Computed values

crystal & space group & system & theory & remark & result & measured \\
\hline
InP & - & -4.5% (001) biaxial strain & DFT (PBEsol) & without LO-TO splitting & top zone-centre optical mode 320 cm-1 & unstrained InP (zinc blende, F-43m): highest zone-centre phonon = 305 cm⁻¹ (single crystal, 300 K, Raman scattering) \\
Pb4Sb2S5Te2 & R-3m & - & r2SCAN+rVV10 & - & ΔE$_{f}$ -0.5 eV atom⁻¹ & - \\
rock-salt LaAs & Fm-3m & - & DFT-LDA & doubtful & density of states within about 0.2 eV of the Fermi energy 0.113 states/eV per atom & - \\
BaSrZr2O6 & Amm2 & - & r2SCAN meta-GGA & - & mean atomic volume 15 Å³/atom & - \\